| compound | space group | system | functional | remark | result | measured |
|---|---|---|---|---|---|---|
| yttrium scandium nitride YSc6N7 | Immm | - | HSE06 | - | calculated widest band gap in the vicinity of the Fermi level 0.926 eV; calculated energy of the lowest unoccupied state relative to the highest occupied state 0.926 eV | - |
| Pt3AuZn4 intermetallic | P4/mmm | (110) facet, 8.1 Å thin film | WC | - | calculated electronic band gap 0.0 eV | - |
| Pd5Sn | C2/m | In substituting for Pd (site 3 of 3), 1 in 30 | MACE-MPA-0 (machine-learned potential) | - | substitutional energy -0.6 eV | - |
| BaCu2Ga5 | Immm | (010) surface, 14.2 Å film | r2SCAN | - | DOS near EF (about ±0.2 eV) 0.286 states/eV per atom | - |
| strontium nickel copper antimonide Sr2NiCuSb2 | P-6m2 | neutral Sb-site vacancy (next to 3 Cu), pure-element reservoirs, 24-atom supercell | BEEF-vdW | doubtful | formation energy E_f 2.8 eV | - |
| IrCo2 intermetallic | P-6m2 | (11-20) facet, 5.2 Å thin film | SevenNet-l3i5 (machine-learned potential) | not the ground state | surface energy γ 2.9 J/m^2 | - |
| SrZnRhSn2 intermetallic | P4/nmm | - | WC | doubtful | DOS near EF (about ±0.2 eV) 0.486 states/eV per atom | - |
| CaNb2Ir2 intermetallic | I4/mmm | - | mBEEF | - | DOS near EF (about ±0.4 eV) 0.496 states/eV per atom | - |
| hafnium zirconium titanium nitride HfZr2Ti5N4 | Pmm2 | Nb at the Ti position (site 4 of 4), site fraction 1/15 | r2SCAN | - | a-axis lattice constant 3.136 angstrom; b lattice parameter 7.381 angstrom; cell parameter along the c axis 7.147 angstrom; average distance from the dopant site to its 3 nearest neighbors 2.172 angstrom; lattice volume change on a per-atom basis 0.336 % | - |
| Sb3Te2 | R-3m | - | PET-OMat-S (machine-learned potential) | doubtful: it relaxed to a cell whose proportions differ from the given one's by over 8% | elastic stiffness c44 7.69 GPa; Poisson's ratio (Voigt–Reuss–Hill average) 0.360; polycrystalline longitudinal sound velocity 2.888 km s⁻¹; vt (polycrystal) 1.349 km s⁻¹; Debye temperature from elastic constants 141.9 K | - |
| rocksalt radium oxide | - | - | DD-r2SCANH | - | calculated widest band gap in the vicinity of the Fermi level 3.925 eV; calculated energy of the lowest unoccupied state relative to the highest occupied state 3.925 eV | - |
| magnesium cadmium zinc telluride MgCd2Zn3Te6 | Cm | neutral Zn-site vacancy (site 3 of 3), 36-site supercell | r2SCAN+D3(BJ) | - | calculated widest band gap in the vicinity of the Fermi level 1.595 eV; calculated energy of the lowest unoccupied state relative to the highest occupied state 0.000 eV | - |
| AgGa2AsSeS | C2221 | - | PBEsol | - | bulk modulus B 65 GPa | - |
| anti-ReO3-type sodium nitride | - | - | r2SCAN | - | volume per atom 26 Å³ per atom | volume 26.37 Å³/atom (293 K, diffraction) |
| strontium zirconium titanium oxide Sr2ZrTiO6 | I4/m | neutral Sr-site vacancy, pure-element reservoirs, 30-atom supercell | r2SCAN | - | formation energy E_f 9.6 eV | - |
| scandium indium nitride Sc2InN3 | C2/c | (010) facet, 9.6 Å thin film | r2SCAN+rVV10 | - | ionisation energy 4.4 eV | - |
| (101)-oriented Rb4SSe surface | P4/mmm | 4.5 Å thin film | MS0 | doubtful: it includes the strain energy of another functional's geometry | surface energy γ 0.2 J/m^2 | - |
| Co2Pd3Ni2 intermetallic | R3m | Cu at the Co position (next to 6 Co and 6 Pd), with 12.5% copper | PBEsol | - | a-axis lattice constant 2.622 angstrom; cell parameter along the c axis 43.95 angstrom; average distance from the dopant site to its 12 nearest neighbors 2.611 angstrom; lattice volume change on a per-atom basis 0.225 % | - |
| FrCrSe2 | R-3m | (11-20) surface, 3.9 Å film | r2SCAN | - | work function 3.3 eV | - |
| Ba2Sc2Au2Te5Se | Pm | - | HSE06 | - | average bond length from Te to its 3 closest atoms 2.904 angstrom; average bond length from Se to its 3 closest atoms 2.751 angstrom | - |
| rubidium nickel antimonide Rb2NiSb2 | Cmcm | (100) facet, 14.7 Å thin film | vdW-DF3-opt1 | - | ionisation energy 2.9 eV | - |
| La2Ni3IrSn4 intermetallic | C222 | Pb at the Sn position (site 2 of 3), site fraction 1/12 | BEEF-vdW | doubtful: it includes the strain energy of another functional's geometry | substitutional energy 0.8 eV | - |
| Ge23Se | P1 | well-separated dopants | LDA | doubtful: it includes the strain energy of another functional's geometry | defect–defect interaction energy (negative if attractive) -0.324 eV | - |
| RhPtPd4 intermetallic | C2/m | (001) facet, 8.4 Å thin film | HSE12 | - | calculated electronic band gap 0.0 eV | - |
| Ba4SiGe | R-3m | - | r2SCAN | - | a-axis lattice constant 5.664 angstrom; cell parameter along the c axis 27.71 angstrom; mass per unit volume 4.205 g/cc; average nearest-neighbor distance 3.463 angstrom; shortest interatomic contact 3.458 angstrom | - |
| zirconium vanadium telluride ZrVTe4 | P2/m | two-dimensional structure, 1L | rVV10 | - | net magnetization 0.2 μ_B/atom | - |
| Ag2S | P212121 | (001) surface, 10.6 Å film | HISS | - | ionisation energy 6.3 eV | - |
| Fe2Pd3Au intermetallic | P4/mmm | (110) facet, 5.8 Å thin film | PBEsol | - | net magnetization 1.2 μ_B/atom | - |
| LaHfAu2Ga2 intermetallic | P-6m2 | (11-20) facet, 4.4 Å thin film | PBEsol | - | surface energy γ 1.4 J/m^2 | - |
| (110)-oriented Rb2TeSe2 surface | Cmc2_1 | 12.7 Å thin film | r2SCAN | - | surface energy γ 0.2 J/m^2 | - |
| GeO2 (germania) | C2/m | (110) facet, 11.3 Å thin film | r2SCAN | - | surface energy γ 1.9 J/m^2 | - |
| La3IrAu | Cmcm | - | HSEsol | - | DOS near EF (about ±0.2 eV) 0.639 states/eV per atom | - |